First-principles data

1. lithium hexafluorotitanate in P-31m: mBEEF atomic volume 10 A^3/atom; vs observed: Li2TiF6 (P42/mnm): volume 10.64 Å³/atom (diffraction)
2. ordered Mg0.4Hg0.2Zn0.4Se in I-4m2, at 0.5 GPa: LDA+U atomic volume 24 A^3/atom
3. LiSrTlCl6 in P312: PBEsol atomic volume 26 A^3/atom
4. TiAuAl in P-62m: MACE-MPA-0 (machine-learned potential) atomic volume 17 A^3/atom
5. HfSn2S5Se in P3m1: LDA atomic volume 22 A^3/atom
6. Li2HgSe2 in I4/mmm: PBEsol atomic volume 23 A^3/atom
7. AuInSb in R-3m: MACE-MPA-0 (machine-learned potential) atomic volume 26 A^3/atom
8. SrMgZnGa2 in I-4m2, at 2 GPa: WC atomic volume 21 A^3/atom
9. CrCo2Al in I4/mmm: r2SCAN+rVV10 atomic volume 11 A^3/atom
10. aluminium antimonide in F-43m, +1% biaxial strain in the (111) plane: PBEsol atomic volume 30 A^3/atom; vs observed: unstrained AlSb (F-43m): volume 28.86 Å³/atom (diffraction)
11. ordered Mo0.5W0.5S3 in P4cc: rev-vdW-DF2 atomic volume 24 A^3/atom
12. SiGe2 in Pnnm: HSE06 atomic volume 18 A^3/atom
13. ScTaO4 in C2/c: rev-vdW-DF2 atomic volume 11 A^3/atom
14. Cd2Zn4S3Se3 in P3m1: r²SCAN atomic volume 23 A^3/atom
15. V2Sn in I4/mmm, -1% biaxial strain in the (100) plane: PBEsol atomic volume 15 A^3/atom
16. CdHg5Se2Te4 in Cm, at 2 GPa: PET-OMat-S+D3(BJ) (machine-learned potential) atomic volume 32 A^3/atom
17. B4P2BiSb in P-4m2: TPSS atomic volume 15 A^3/atom
18. CuPt-ordered In0.5Ga0.5P in R3m, +1% biaxial strain in the (10-10) plane: PBEsol atomic volume 23 A^3/atom
19. TiSiC2 in P-4m2, +0.8% uniaxial strain along [100]: PBEsol atomic volume 12 A^3/atom
20. Pb3Ge5 in Amm2, +2.25% biaxial strain in the (010) plane: PET-OMat-S (machine-learned potential) (remark: doubtful: it relaxed to a cell whose proportions differ from the given one's by over 8%) atomic volume 31 A^3/atom
21. ordered In1.5Ga0.5O3 in R3: MACE-MPA-0 (machine-learned potential) atomic volume 12 A^3/atom
22. Zr4NiPd in I422: r2SCAN+rVV10 atomic volume 19 A^3/atom
23. beta-mercury(II) sulfide in F-43m: vdW-DF3-opt2 atomic volume 26 A^3/atom; vs observed: volume 25.05 Å³/atom (diffraction)
24. WVSi2 in P4mm: PBEsol atomic volume 13 A^3/atom